Computed values

formula, space group, system, method, remark, result, lab value
BCNbZr, P4/mmm, -, GGA-PBEsol, -, lowest q = 0 optical phonon frequency ν_opt (minus sign if imaginary) 208.8 cm^-1; 300 K lattice-scattering resistivity in the basal plane 30.67 micro-ohm cm; phonon contribution to the c-axis resistivity at 300 K 25.05 micro-ohm cm; λ 0.375; 300 K electron mean free path 11.37 nm, -
ordered Ba₀.₇₅Ca₀.₂₅S, Cmmm, -, GGA-PBEsol, -, lowest q = 0 optical phonon frequency ν_opt (minus sign if imaginary) 63.18 cm^-1; Tr(κ_L)/3 at 300 K 3.310 W/mK; direction-averaged lattice contribution to the thermal conductivity at 300 K with every element isotopically pure 3.322 W/mK; average ε_∞ 5.105; n_∞ (orientational average) 2.260, -
Na2CuRhCl6, R3, -, r²SCAN, -, lowest q = 0 optical phonon frequency ν_opt (minus sign if imaginary) 65.45 cm^-1, -
Al₃Rh₂Ti, P4/mmm, -0.75% biaxial strain in the (001) plane, r²SCAN, -, lowest q = 0 optical phonon frequency ν_opt (minus sign if imaginary) 118.4 cm^-1, -
PtRb₂Se₂, Immm, -, HSE, -, lowest q = 0 optical phonon frequency ν_opt (minus sign if imaginary) 50.82 cm^-1, -
Te, P3₁21, +4.5% shear strain between [0001] and [1-100], HSE, -, lowest q = 0 optical phonon frequency ν_opt (minus sign if imaginary) 81.17 cm^-1, -
Ti2CO, R3m, -, GGA-PBEsol, -, lowest q = 0 optical phonon frequency ν_opt (minus sign if imaginary) 242.0 cm^-1, -
Br₄CaCl₂Li₂Mg, P1, +1% uniaxial strain along [010], GGA-PBEsol, -, lowest q = 0 optical phonon frequency ν_opt (minus sign if imaginary) 54.46 cm^-1; average ε_∞ 3.330; n_∞ (orientational average) 1.825, -
YIrPO, P4/nmm, -, GGA-PBEsol, -, lowest q = 0 optical phonon frequency ν_opt (minus sign if imaginary) 55.43 cm^-1; 300 K lattice-scattering resistivity in the basal plane 27.86 micro-ohm cm; phonon contribution to the c-axis resistivity at 300 K 692.6 micro-ohm cm; λ 0.458; 300 K electron mean free path 5.732 nm, -
L12 GeNi₃, -, -3% biaxial strain in the (111) plane, LDA, -, lowest q = 0 optical phonon frequency ν_opt (minus sign if imaginary) 169.6 cm^-1, -
GaNb₄Si, I422, -, MACE-MPA-0 (machine-learned potential), -, lowest q = 0 optical phonon frequency ν_opt (minus sign if imaginary) 110.7 cm^-1, -
As₂B₃InSb₂, Amm2, -1.5% biaxial strain in the (001) plane, MACE-MPA-0 (machine-learned potential), -, lowest q = 0 optical phonon frequency ν_opt (minus sign if imaginary) 44.41 cm^-1, -
Hf₂PtSe₈Sn, P2/m, -, HSE06+D3(BJ), -, lowest q = 0 optical phonon frequency ν_opt (minus sign if imaginary) -60.38 cm^-1, -
ordered Sc₀.₂₅In₀.₂₅Al₀.₅N, C2/m, -0.8% biaxial strain in the (100) plane, r²SCAN, -, lowest q = 0 optical phonon frequency ν_opt (minus sign if imaginary) 172.0 cm^-1; Tr(κ_L)/3 at 300 K 15.06 W/mK; direction-averaged lattice contribution to the thermal conductivity at 300 K with every element isotopically pure 15.07 W/mK, -
GeZr₂, I4/mcm, -, PET-MAD-S 1.6 (machine-learned potential), -, lowest q = 0 optical phonon frequency ν_opt (minus sign if imaginary) 110.1 cm^-1, -
TiNb3S8, C2/m, -, r2SCAN+D3(BJ), -, lowest q = 0 optical phonon frequency ν_opt (minus sign if imaginary) 108.6 cm^-1, -
GeW, P2₁3, "-4.5% uniaxial strain along [111], other dimensions held", r²SCAN, -, lowest q = 0 optical phonon frequency ν_opt (minus sign if imaginary) 92.08 cm^-1, -
Ir₃Rh₃V₂, P6̄m2, -, PET-MAD-S 1.6 (machine-learned potential), -, lowest q = 0 optical phonon frequency ν_opt (minus sign if imaginary) 89.07 cm^-1, -
O₄SiZn₂ phase III, -, +1% biaxial strain in the (010) plane, r²SCAN, -, lowest q = 0 optical phonon frequency ν_opt (minus sign if imaginary) 68.50 cm^-1; average ε_∞ 2.987; n_∞ (orientational average) 1.728, "unstrained O4SiZn2 (willemite, R-3): refractive index = 1.691 (at 589 nm)"
Co₂FeNPt, P4/mmm, -, HSE, -, lowest q = 0 optical phonon frequency ν_opt (minus sign if imaginary) 134.7 cm^-1, -
fluorite CaF₂, -, +3.38% shear strain between [110] and [001], SevenNet-l3i5 (machine-learned potential), -, lowest q = 0 optical phonon frequency ν_opt (minus sign if imaginary) 201.2 cm^-1, -
AlAuV, P6₃/mmc, -, HSE12, not the ground state, lowest q = 0 optical phonon frequency ν_opt (minus sign if imaginary) 77.08 cm^-1, -
MoPt3Al2, P4/mmm, on the lattice of MoRh3Al2, BEEF-vdW, -, lowest q = 0 optical phonon frequency ν_opt (minus sign if imaginary) 71.32 cm^-1, -
GeLa₂Ni₃, P6̄m2, -, GGA-PBEsol, -, lowest q = 0 optical phonon frequency ν_opt (minus sign if imaginary) 76.49 cm^-1, -
ordered TaSi₁.₅Ge₀.₅C₂, R3m, at 6 GPa, GGA-PBEsol, -, lowest q = 0 optical phonon frequency ν_opt (minus sign if imaginary) 37.48 cm^-1, -
ordered Mg₀.₅Cd₀.₅GeAs₂, I4̄, -, GGA-PBEsol, -, lowest q = 0 optical phonon frequency ν_opt (minus sign if imaginary) 49.99 cm^-1; Tr(κ_L)/3 at 300 K 6.406 W/mK; lattice thermal conductivity κ_⊥ (normal to c) at 300 K 6.572 W/mK; lattice contribution to the c-axis thermal conductivity at 300 K 6.073 W/mK; direction-averaged lattice contribution to the thermal conductivity at 300 K with every element isotopically pure 6.496 W/mK, -
15R-CSi, -, at 10 GPa, r²SCAN, -, lowest q = 0 optical phonon frequency ν_opt (minus sign if imaginary) 171.2 cm^-1; average ε_∞ 6.517; n_∞ (orientational average) 2.553; linear birefringence (e-ray index minus o-ray index) 0.044, "CSi (15-layer polytype, R3m): size of the birefringence = 0.0474 (doped, at 584 nm, interference fringes in a prism); CSi (15R, R3m) at ambient pressure: electronic permittivity = 6.52 (in the basal plane, 300 K), refractive index = 2.69 (at 589.5 nm, along c, 300 K)"
Au₃SiSr₂, R3̄m, -, PET-OMat-S (machine-learned potential), -, lowest q = 0 optical phonon frequency ν_opt (minus sign if imaginary) -27.42 cm^-1, -
CaS₃, Aea2, on the lattice of SrS3, PET-OMAD-S (machine-learned potential), -, lowest q = 0 optical phonon frequency ν_opt (minus sign if imaginary) -49.31 cm^-1, -
Ni2Sn, P4/nmm, -, MACE-MPA-0 (machine-learned potential), -, lowest q = 0 optical phonon frequency ν_opt (minus sign if imaginary) 80.06 cm^-1, -
delafossite CuO₂Sc, R3̄m, -, PET-OMat-S (machine-learned potential), -, lowest q = 0 optical phonon frequency ν_opt (minus sign if imaginary) -197.6 cm^-1, -
Cu₂HfRb₂S₄, C222, -, r²SCAN, -, lowest q = 0 optical phonon frequency ν_opt (minus sign if imaginary) 52.35 cm^-1, -